Calculated properties

We ran HSE06 hybrid DFT on GeSi7 [Cm] (at 1 GPa) and found that its calculated bandgap is 1.14 eV. When MoFe2Al [#225] is calculated with PET-OMat-S (machine-learned potential) (remark: not the ground state), the average volume per atom is 12.5 Å3/atom. When ZrTi2N3 [#139] (-4.5% [100] uniaxial strain) is calculated with DFT (PBEsol), the average volume per atom is 10.0 Å3/atom. When ordered Ta0.5Nb0.5N [#25] is calculated with DFT (PBE), the density of states within about 0.4 eV of the Fermi energy is 0.089 states/eV per atom. We ran rev-vdW-DF2 on Bi2O2Te [#160] (external pressure of 2 GPa) and found that its lattice parameter a is 3.837 Å, its cell parameter along the c axis is 24.30 Å, its ρ is 9.287 g/cm³, its mean NN distance is 2.561 Å, its min. Te–1NN distance is 2.966 Å and its longest Te bond length in the first coordination shell is 2.966 Å. When Ca2ZrSnO6 [#160] (at the lattice parameters of Pb2ZrSnO6) is calculated with DFT (PBEsol), the mean NN distance is 2.107 Å and the mean distance d_avg of the 3 nearest atoms from the Ca site is 2.395 Å. When In5AlN6 [P31m] is calculated with DFT (PBE), the ρ is 6.314 g/cm³, the mean NN distance is 2.063 Å, the lattice parameter a is 6.064 Å, the cell parameter along the c axis is 5.658 Å and the mean distance d_avg of the 4 nearest atoms from the In site is 2.184 Å. When RbInClBr [#99] is calculated with MACE-MPA-0 (machine-learned potential), the average volume per atom is 33.0 Å3/atom. We ran DFT (PBE) on NbTi3O8 [#12] (-0.75% equibiaxial strain in (001)) and found that its average volume per atom is 11.0 Å3/atom. We ran PBEsol0 on ScBi2FeO6 [#146] (shear strain of +2.25% between the [11-20] and [0001] directions) (remark: not the ground state) and found that its net magnetization is 0.50 μB per atom. Experimentally, unstrained Sr2TiO4 (I4/mmm) has a volume of 13.58 Å³/atom (diffraction). We ran DFT (PBEsol) on layered perovskite Sr2TiO4 (-1.5% equibiaxial strain in (100)) and found that its average volume per atom is 13.1 Å3/atom. We ran DFT (PBEsol) on LiZr2S4 [C2/m] and found that its calculated bandgap is 0.00 eV. We ran MACE-MPA-0 (machine-learned potential) on Ba3ZnP2Se [#123] (remark: without LO-TO splitting) and found that its highest phonon wavenumber at q = 0 (without LO–TO splitting) is 416 cm⁻¹. We ran r2SCAN meta-GGA on TaNbO5 [#10] (+0.5% equibiaxial strain in (100)) and found that its calculated bandgap is 2.22 eV. When PbSi7C4Ge4 [P3m1] is calculated with LAK, the density of states within about 0.4 eV of the Fermi energy is 0.212 states/eV per atom. When MgScS2I [#119] (-0.75% equibiaxial strain in (001)) is calculated with PET-MAD-S 1.6 (machine-learned potential), the average volume per atom is 26.6 Å3/atom. When NiAs-type BaO [P63/mmc] (-1.6% uniaxial strain along [1-100]) is calculated with DFT (PBEsol), the average volume per atom is 19.8 Å3/atom. When TiV2NbO8 [#12] (+0.8% equibiaxial strain in (010)) is calculated with MACE-MPA-0 (machine-learned potential), the average volume per atom is 11.2 Å3/atom. When RbScF4 [#127] is calculated with DFT (PBE) (remark: without LO-TO splitting), the highest phonon wavenumber at q = 0 (without LO–TO splitting) is 572 cm⁻¹. When Sr2TiMnO6 [P4/mmm] is calculated with DFT (PBEsol) (remark: not the ground state; doubtful), the density of states within about 0.2 eV of the Fermi energy is 0.090 states/eV per atom and the spin polarisation in the vicinity of the Fermi level is 94.78 %. We ran DFT (PBEsol) on Hf3Al3C5 [P63/mmc] and found that its formation energy per atom is -0.61 eV per atom. We ran PET-MAD-S 1.6 (machine-learned potential) on ZnGeN2 [#160] and found that its single-crystal elastic constant C44 is 78.64 GPa. Measurements on Si0.5Ge0.5 (diamond-type random alloy, Fd-3m) find a highest zone-centre phonon of 490 cm⁻¹ (film, 300 K, Raman scattering). When ordered Si0.5Ge0.5 [#164] (-3% [0001] uniaxial strain) is calculated with Tersoff (force field) (remark: without LO-TO splitting), the highest phonon wavenumber at q = 0 (without LO–TO splitting) is 530 cm⁻¹. We ran PBE+D3(BJ) on Zn2SO4 [#13] and found that its incompressibility is 52 GPa.